DFT results

- Cs<sub>3</sub>Ag (P-62m, hexagonal): r²SCAN ΔH<sub>f</sub> 0.05 eV/atom
- Sc<sub>2</sub>AsTe (R-3m, rhombohedral): r²SCAN ΔH<sub>f</sub> -1.51 eV/atom
- Ca<sub>3</sub>InO (Pm-3m, cubic): r²SCAN ΔH<sub>f</sub> -1.58 eV/atom
- Sm<sub>3</sub>InS (Pnma, orthorhombic): r²SCAN+rVV10 ΔH<sub>f</sub> -1.22 eV/atom
- BeAl<sub>4</sub> (I4/m, tetragonal): r²SCAN ΔH<sub>f</sub> 0.12 eV/atom
- NaMoOBr<sub>2</sub>F<sub>3</sub> (C2/m, monoclinic): rev-vdW-DF2 ΔH<sub>f</sub> -1.96 eV/atom
- Ti5ZnB3N2 (Cmcm): r²SCAN ΔH<sub>f</sub> -1.22 eV/atom
- CuBe<sub>6</sub> (R-3, rhombohedral): r²SCAN ΔH<sub>f</sub> 0.00 eV/atom
- Ba<sub>5</sub>Bi<sub>3</sub> (P6<sub>3</sub>/mcm, hexagonal): r²SCAN+rVV10 ΔH<sub>f</sub> -1.16 eV/atom
- LaCdScO<sub>4</sub> (Pnma, orthorhombic): r²SCAN ΔH<sub>f</sub> -3.02 eV/atom
- FeBe<sub>4</sub>Al (F-43m, cubic): r²SCAN ΔH<sub>f</sub> -0.19 eV/atom
- SnGeSe2 (Pmn21): rev-vdW-DF2 ΔH<sub>f</sub> -0.35 eV/atom
- Ag<sub>3</sub>Ru<sub>4</sub>Te<sub>8</sub>SBr (Pmn2<sub>1</sub>, orthorhombic): r²SCAN+rVV10 ΔH<sub>f</sub> -0.31 eV/atom
- Cu<sub>2</sub>Ge<sub>3</sub>As<sub>2</sub>Te<sub>2</sub> (Cmc2<sub>1</sub>, orthorhombic): r²SCAN+rVV10 ΔH<sub>f</sub> -0.05 eV/atom
- Y<sub>2</sub>HfO<sub>5</sub> (C2/c, monoclinic): r²SCAN ΔH<sub>f</sub> -3.80 eV/atom
- NiRh<sub>3</sub>Si<sub>8</sub> (Pm-3m, cubic): r²SCAN ΔH<sub>f</sub> -0.49 eV/atom
- perovskite manganese titanate: r²SCAN+U ΔH<sub>f</sub> -2.79 eV/atom; vs lab value: MnTiO3 (R-3): formation enthalpy -1359 kJ/mol (298 K, Kubaschewski's thermochemical tables)
- palmierite-type Ba<sub>3</sub>Nb<sub>2</sub>O<sub>8</sub>: r²SCAN ΔH<sub>f</sub> -3.16 eV/atom
- PbAs<sub>2</sub>O<sub>6</sub> (P-31m, trigonal): r²SCAN+rVV10 ΔH<sub>f</sub> -1.45 eV/atom
- BaGe2P2 (P42mc): r²SCAN ΔH<sub>f</sub> -0.63 eV/atom
- Co<sub>7</sub>Si<sub>12</sub>O<sub>24</sub>Cl<sub>14</sub> (P-3, trigonal): r²SCAN+U+rVV10 ΔH<sub>f</sub> -2.31 eV/atom
- Sc<sub>5</sub>As<sub>4</sub>Se (I4/m, tetragonal): r²SCAN+rVV10 ΔH<sub>f</sub> -1.70 eV/atom
- Ba2Pb (P63/mmc): HSE06 ΔH<sub>f</sub> -0.63 eV/atom; vs lab value: Ba2Pb (Pnma): formation enthalpy -201 kJ/mol, or -0.694 eV/atom
- mercury sulfide (C2/c, monoclinic): r²SCAN+rVV10 ΔH<sub>f</sub> -0.23 eV/atom; vs lab value: HgS (α (cinnabar), P3121): formation enthalpy -58.2 kJ/mol (298 K)
- Mg<sub>2</sub>In<sub>2</sub>SeS<sub>4</sub> (P-3m1, trigonal): r²SCAN+rVV10 ΔH<sub>f</sub> -1.12 eV/atom
- strontium tungstate (Ia-3d, cubic): r²SCAN+U ΔH<sub>f</sub> -2.68 eV/atom; vs lab value: SrWO4 (I41/a): formation enthalpy -393 kcal/mol (298 K)
- Li5ZnSi2 (I-42d): r²SCAN ΔH<sub>f</sub> -0.27 eV/atom
- Li<sub>3</sub>Y<sub>2</sub>AlN<sub>4</sub> (P-3m1, trigonal): r²SCAN ΔH<sub>f</sub> -1.28 eV/atom
- bazirite (barium zirconium silicate): r²SCAN ΔH<sub>f</sub> -3.29 eV/atom
- chalcopyrite CuBTe<sub>2</sub>: r²SCAN ΔH<sub>f</sub> 0.12 eV/atom
- Re4Al7Ge (P4mm): r²SCAN ΔH<sub>f</sub> -0.28 eV/atom
- Sc3O2S2 (R-3m): r²SCAN ΔH<sub>f</sub> -2.95 eV/atom